When unstrained AuAl2 (Fm-3m) is measured, the volume is 18.00 Å³/atom (diffraction). With DFT (LDA), we obtain for purple gold (AuAl₂) (-1% (001) biaxial strain) a mean atomic volume of 18 Å^3/atom. With PBE+D3(BJ), we obtain for ordered AlP₀.₅As₀.₅ (P-4m2, no. 115) a mean atomic volume of 22 Å^3/atom. Measurements on NbN (P-6m2) find a volume of 10.44 Å³/atom (diffraction). With DFT (LDA), we obtain for WC-type NbN (P-6m2) a mean atomic volume of 10 Å^3/atom. With TPSS, we obtain for ordered Rb₀.₅K₀.₅H (P4/mmm, no. 123) a mean atomic volume of 25 Å^3/atom. Calculations on ordered ZnSe₀.₇₅S₀.₂₅ (P-43m, no. 215) with PET-OMAD-S (machine-learned potential) yield a mean atomic volume of 22 Å^3/atom. With DFT-PBE, we obtain for layered LiRhO₂ a mean atomic volume of 10 Å^3/atom. In the lab, ZnS (P63mc) shows a volume of 19.81 Å³/atom (diffraction). With DFT (LDA), we obtain for wurtzite ZnS (P6₃mc, no. 186) a mean atomic volume of 19 Å^3/atom. With DFT (LDA), we obtain for CdBeSSe (P3m1, no. 156) a mean atomic volume of 20 Å^3/atom. Calculations on ordered In₀.₅Al₀.₅P₀.₅Sb₀.₅ (P3m1, no. 156) with PET-OMAD-S (machine-learned potential) yield a mean atomic volume of 27 Å^3/atom. In experiments on HfRu (Pm-3m), the volume is 16.77 Å³/atom (diffraction). Calculations on B2 HfRu with PBE+SOC yield a mean atomic volume of 17 Å^3/atom. Measurements on BP (F-43m) find a volume of 11.77 Å³/atom (diffraction). Calculations on wurtzite BP with DFT-r2SCAN yield a mean atomic volume of 12 Å^3/atom. In the lab, KYS2 (R-3m) at ambient pressure shows a volume of 25.54 Å³/atom (293 K, diffraction). Calculations on KYS2 (R-3m) (at 2 GPa) with PET-OMat-S+D3(BJ) (machine-learned potential) yield a mean atomic volume of 24 Å^3/atom. Experiment gives HfNiSn (F-43m) a volume of 18.77 Å³/atom (diffraction). With DFT-r2SCAN, we obtain for half-Heusler HfNiSn (F-43m, no. 216) a mean atomic volume of 19 Å^3/atom. Calculations on Ta₃TiC₄ (I4/mmm, no. 139) with DFT-PBEsol yield a mean atomic volume of 11 Å^3/atom. In the lab, unstrained Ca3NSb (Pm-3m) shows a volume of 22.87 Å³/atom (diffraction). With DFT-r2SCAN, we obtain for Ca₃NSb (Pm-3m, no. 221) (-2% (111) biaxial strain) a mean atomic volume of 22 Å^3/atom. Measurements on LiF (Fm-3m) find a volume of 8.17 Å³/atom (diffraction). With WC, we obtain for LiF (Fm-3m) a mean atomic volume of 8 Å^3/atom. Calculations on zinc blende BeS (ε_[110] = +0.5%, uniaxial) with PET-OMAD-S (machine-learned potential) yield a mean atomic volume of 14 Å^3/atom. Measurements on unstrained PbS (Fm-3m) find a volume of 26.15 Å³/atom (diffraction). Calculations on galena (PbS) (Fm-3m, no. 225) (+1.5% (001) biaxial strain) with PET-OMAD-S (machine-learned potential) yield a mean atomic volume of 26 Å^3/atom. With DFT-PBE, we obtain for ZrTaSi2 (P4/mmm) a mean atomic volume of 18 Å^3/atom. Calculations on Nb2WCN2 (P-6m2) with DFT-PBE yield a mean atomic volume of 11 Å^3/atom. With PET-OMAD-S (machine-learned potential), we obtain for Sr2SeO (P4/mmm) a mean atomic volume of 24 Å^3/atom. With DFT-PBE, we obtain for ordered Sr₀.₅Ca₀.₅S (P4/mmm, no. 123) a mean atomic volume of 26 Å^3/atom. In experiments on ScAuGe (P63mc), the volume is 18.34 Å³/atom (diffraction). With DFT-PBEsol, we obtain for ScAuGe (F-43m, no. 216) a mean atomic volume of 20 Å^3/atom. Calculations on BaCd₂P₂ (P-3m1, no. 164) with DFT-PBEsol yield a mean atomic volume of 25 Å^3/atom.